LaRhGe3 (lanthanum rhodium germanide) (I4mm) by DFT-HSE06 (remark: without LO-TO splitting) -> top optical phonon 262 cm⁻¹ [lab value: highest zone-centre phonon = 267.1 cm⁻¹ (body-centred tetragonal, non-centrosymmetric, single crystal, 10 K, Raman scattering)]
HfCl4 (hafnium tetrachloride) (I-42m), on the lattice of TiCl4 by HSE06+D3 (remark: without LO-TO splitting) -> top optical phonon 390 cm⁻¹